The neutral Ti vacancy (V_Ti) in ordered TiGa0.5Al0.5 (Pmmm) (32 atoms per supercell) was studied in DFT (PBE), where its density of states within about 0.4 eV of the Fermi energy equals 0.845 states/eV per atom. A neutral W-on-S antisite in a sheet of WS2 (36-atom cell) was studied in HSE06@PBE (remark: doubtful), where its calculated widest gap in the density of states around EF equals 1.165 eV. Within r2SCAN+rVV10, Zn substituting for In (Zn_In) in β-InSe (1 out of 16) is found to have an energy of substitution of 0.80 eV. Within DFT (PBEsol), a neutral In vacancy in InAs (P3m1) (36-atom cell, As-rich) is found to have a defect formation energy of 2.89 eV. The (001) surface of ordered Sn0.5Si0.5O2 (P-421m) (11.9 Å thick film) was studied in HSE03, where its VBM depth below vacuum equals 6.24 eV. The (100) surface of Ga2AlSbAs2 (I-4m2) (4.1 Å thick film) was studied in r2SCAN meta-GGA, where its surface energy per unit area equals 0.55 J/m². Within r2SCAN meta-GGA, the neutral Te vacancy (V_Te) in wurtzite HgTe (36-atom simulation cell, Hg-rich chemical potentials) is found to have a defect formation energy of 1.71 eV. Within DFT-LDA, a neutral Co vacancy in Fe4Co3Pd (Im-3m) (32-atom cell) (remark: doubtful) is found to have a density of states within about 0.4 eV of the Fermi energy of 0.961 states/eV per atom and a spin polarization ratio near the Fermi energy of -65.72 %. Within DFT (PBE), the neutral Cr vacancy (V_Cr) in WCrSe4 (P-6m2) (24 atoms per supercell) (remark: doubtful: the moment doesn't fit the electron count, so bands are partly filled on this k-mesh) is found to have a net spin magnetization integrated over the cell of 4.948 Bohr magnetons and a largest single-site spin moment (m_max) of 2.223 Bohr magnetons. The (110) surface of NaCl-type ThS (8.0 Å thick film) was studied in DFT (PBEsol) (remark: doubtful), where its density of states within about 0.2 eV of the Fermi energy equals 1.249 states/eV per atom. Experiment gives bulk SiO2 (P42/mnm) an optical gap of 8.75 eV (single crystal, 290 K, optical absorption threshold). Within PBE0@PBE, the (110) surface of beta-cristobalite SiO2 (I-42d) (5.3 Å thick film) is found to have a calculated minimum vertical band gap of 6.809 eV. The (001) surface of rock salt SrS (Fm-3m) (17.9 Å thick film) was studied in r2SCAN meta-GGA, where its electron affinity χ equals 1.94 eV.